DFT-PBEsol predicts that a (010)-oriented slab of Pt2GeSi (ca. 12 Å thick, in the ordered crystal's own setting, outermost Ge sites occupied by Sn) has a calculated E_gap of 0.00 eV.

DFT-PBE predicts that a (110) slab of ScTaFe (space group #69) (d_slab = 4.5 Å) (remark: doubtful) has a calculated E_gap of 0.00 eV.

WC gives a 2D sheet of In6Te3SeS2 a calculated E_gap of 1.32 eV.

DFT-HSE06 gives a (001) slab of galena (lead sulfide) (d_slab = 8.9 Å) a calculated E_gap of 1.43 eV. As measured, bulk PbS (Fm-3m) has a band gap of 0.41 eV (bulk).

HSE06@PBE predicts that hexagonal yttrium oxide (space group #164) has a calculated E_gap of 5.90 eV. In the lab, Y2O3 (Ia-3) shows a band gap of 5.5 eV.

PBE0@PBE predicts that Ge2N2O (space group #36) has a calculated E_gap of 5.03 eV.

DFT-PBEsol gives a (11-20) slab of RbCd4As3 (space group #166) (d_slab = 8.9 Å) (remark: doubtful: the gap is so narrow that the bands may be crossed or inverted) a calculated E_gap of 0.14 eV.

HSEsol gives a 2D sheet of bismuth telluroiodide (BiTeI) (space group #156) (layer count 2) a calculated E_gap of 1.64 eV. In the lab, bulk BiTeI (trigonal polar layered, P3m1) shows a band gap of 0.36 eV (optical spectroscopy).